Calculated properties

formula	symmetry	system	method	remark	result	experiment
AuAgIn	I4mm	(110) facet, 6.7 Å film	HISS	doubtful: it includes the strain energy of another functional's geometry	surface energy σ 0.64 J/m^2	-
Zr12In3Ga	P4/mmm	neutral Zr vacancy (site 2 of 5), 32-atom cell	GGA-PBEsol	-	electronic DOS in a window of about ±0.4 eV centered on the Fermi energy 0.939 states/eV per atom	-
HfPdCuIn	F-43m	(110) facet, 11.3 Å film	r²SCAN	-	workfunction 4.31 eV	-
Sc₂TeSe	P-6m2	neutral Se(Te) center, 48-atom cell	LDA	-	electronic DOS in a window of about ±0.4 eV centered on the Fermi energy 0.782 states/eV per atom	-
TiCr₅Si₂	P-4m2	-	MACE-MPA-0 (machine-learned potential)	-	E_form -0.38 eV/atom	-
chalcopyrite zinc tin phosphide	-	Y(Sn) center, 1 in 8	r²SCAN	-	computed max. energy gap near E_F 1.345 eV; computed energy separation between the highest filled and lowest empty states 0.000 eV	undoped ZnSnP2 (I-42d): band gap 1.66 eV (298 K, direct)
InPd₄Sb₃	-	thin film exposing the (010) face, about 11 Å thick (on the ordered crystal's own axes), with Bi for the outermost Sb	HISS+SOC	doubtful	electronic DOS in a window of about ±0.2 eV centered on the Fermi energy 0.406 states/eV per atom	-
CrSeI	Pmmn	-	rVV10	without LO-TO splitting	highest optical phonon frequency at Γ 258 cm^-1	-
YbPtGe	Pnma	-	HSE	-	computed VBM–CBM gap 0.00 eV	band gap 0 eV (a metal, no gap)
Ba2ThCu2Se5	C2/m	(010) surface, 8.4 Å film	MS-B86bl	-	computed VBM–CBM gap 1.35 eV	-
Mg₃Cd₂ZnSe₆	P3m1	neutral V(Mg) center (site 1 of 3), 48-atom cell	GGA-PBEsol	doubtful: the moment doesn't fit the electron count, so bands are partly filled on this k-mesh	computed max. energy gap near E_F 1.081 eV; computed energy separation between the highest filled and lowest empty states 0.000 eV	-
ZnGa4As4S	R3m	(11-20) surface, 4.0 Å film	HISS+SOC	-	CBM depth below vacuum 3.43 eV	-
RhMn₃Te₈	R-3m	2D form, 2 layers	r2SCAN+rVV10	-	magnetic moment 0.72 Bohr magnetons per atom	-
BaMgAsH	P3m1	(11-20) facet, 4.5 Å film	HSE	-	E_vac − E_VBM 3.87 eV	-
YHfNi₂Al₄	Amm2	(010) facet, 6.1 Å film	HSE	-	computed VBM–CBM gap 0.00 eV	-
manganese selenate	Cmcm	-	GGA-PBEsol	-	E_form -0.97 eV/atom	-